{"formula": "Ni3TeO6", "sg": "R3", "xc": "optB86b-vdW", "mean atomic volume [Å^3/atom]": 10.4, "experiment": "volume = 10.34 Å³/atom (diffraction)"}
{"formula": "D022 NbAl3", "sg": "I4/mmm", "xc": "HSE06+D3", "lattice constant a [Å]": 3.771, "unit-cell parameter c [Å]": 8.444, "experiment": "a = 3.845, c = 8.601 Å (D0_22)"}